tetragonal chromium nitride CrN (space group I4/mmm, tetragonal), (100) in-plane biaxial strain of +2.4%
functional: PBEsol
c lattice constant: 4.157 Å
mass density: 6.304 g/cm^3
average nearest-neighbor distance ⟨d_NN⟩: 2.046 Å
minimum first-shell coordination distance d_min of N: 2.046 Å
longest N–X distance (X = first-shell neighbor): 2.078 Å
ε_zz (z normal to the (100) plane): -1.777 %
observed: unstrained CrN (fcc, Fm-3m): density 6.12 g/cm³

tetragonal ordered Sn0.25Ge0.75 (space group P-4m2, tetragonal), (100) in-plane biaxial strain of +1%
functional: PBE
c lattice constant: 6.072 Å
mass density: 5.112 g/cm^3
average nearest-neighbor distance ⟨d_NN⟩: 2.577 Å
minimum first-shell coordination distance d_min of Sn: 2.667 Å
longest Sn–X distance (X = first-shell neighbor): 2.675 Å
ε_zz (z normal to the (100) plane): -0.497 %

hexagonal Nb4VC2N3 (space group P-6m2, hexagonal), uniaxial strain ε = -1.5% along [11-20]
functional: PBEsol
c lattice constant: 14.03 Å
mass density: 7.819 g/cm^3
average nearest-neighbor distance ⟨d_NN⟩: 2.171 Å
minimum first-shell coordination distance d_min of C: 2.123 Å
longest C–X distance (X = first-shell neighbor): 2.202 Å
strain averaged over the two transverse directions: 0.360 %

orthorhombic ordered InSe0.5S0.5 (space group Pmn21, orthorhombic)
functional: PBE
remark: doubtful
c lattice constant: 4.968 Å

tetragonal intermetallic Fe2Co3Ga (space group P4/mmm, tetragonal), (100) in-plane biaxial strain of +1.5%
functional: PBEsol
c lattice constant: 8.503 Å
mass density: 8.785 g/cm^3
average nearest-neighbor distance ⟨d_NN⟩: 2.433 Å
minimum first-shell coordination distance d_min of Ga: 2.488 Å
longest Ga–X distance (X = first-shell neighbor): 2.488 Å
ε_zz (z normal to the (100) plane): -1.746 %

tetragonal ordered Cs0.5K0.5Br0.5I0.5 (space group P4mm, tetragonal), (100) in-plane biaxial strain of -2%
functional: PBEsol
c lattice constant: 7.319 Å
mass density: 3.448 g/cm^3
average nearest-neighbor distance ⟨d_NN⟩: 3.440 Å
minimum first-shell coordination distance d_min of Cs: 3.536 Å
longest Cs–X distance (X = first-shell neighbor): 3.667 Å
ε_zz (z normal to the (100) plane): 1.806 %

tetragonal AlPS4 (space group P-42c, tetragonal), (001) in-plane biaxial strain of +1.6%
functional: PBE+D3(BJ)
remark: doubtful
c lattice constant: 8.471 Å

tetragonal scandium manganese aluminum carbide ScMn2AlC (space group P4/mmm, tetragonal), opposite spins on successive (001) layers
functional: PBEsol
c lattice constant: 3.835 Å
mass density: 5.092 g/cm^3
average nearest-neighbor distance ⟨d_NN⟩: 2.123 Å

tetragonal AgBiCrMoO8 (space group I-4, tetragonal), (110) in-plane biaxial strain of -1%
functional: PBE
c lattice constant: 11.70 Å
mass density: 6.118 g/cm^3
average nearest-neighbor distance ⟨d_NN⟩: 1.842 Å
minimum first-shell coordination distance d_min of Ag: 2.511 Å
longest Ag–X distance (X = first-shell neighbor): 2.626 Å
ε_zz (z normal to the (110) plane): 1.548 %

tetragonal niobium arsenide NbAs (space group I41md, tetragonal), (100) in-plane biaxial strain of +3%
functional: PBEsol
c lattice constant: 11.94 Å
mass density: 7.882 g/cm^3
average nearest-neighbor distance ⟨d_NN⟩: 2.626 Å
minimum first-shell coordination distance d_min of Nb: 2.621 Å
longest Nb–X distance (X = first-shell neighbor): 2.647 Å
ε_zz (z normal to the (100) plane): -2.732 %
observed: unstrained NbAs (I41md): a = 3.449, c = 11.665 Å; unstrained NbAs (tetragonal, I41md): density 7.93 g/cm³

wurtzite GaSb (space group P63mc), +2% biaxial strain in the (10-10) plane
functional: PBEsol
c lattice constant: 7.241 Å
mass density: 5.418 g/cm^3
average nearest-neighbor distance ⟨d_NN⟩: 2.652 Å
minimum first-shell coordination distance d_min of Sb: 2.652 Å
longest Sb–X distance (X = first-shell neighbor): 2.694 Å
ε_zz (z normal to the (10-10) plane): -1.080 %
observed: unstrained GaSb (zincblende, F-43m): density 5.6 g/cm³ (300 K)

tetragonal copper oxide CuO (space group P42/mmc, tetragonal), uniaxial strain ε = +2% along [100]
functional: PBE
c lattice constant: 5.132 Å
mass density: 5.814 g/cm^3
average nearest-neighbor distance ⟨d_NN⟩: 1.960 Å
minimum first-shell coordination distance d_min of O: 1.955 Å
longest O–X distance (X = first-shell neighbor): 1.974 Å
strain averaged over the two transverse directions: -0.486 %
observed: unstrained CuO (tenorite, C2/c): density 6.4 g/cm³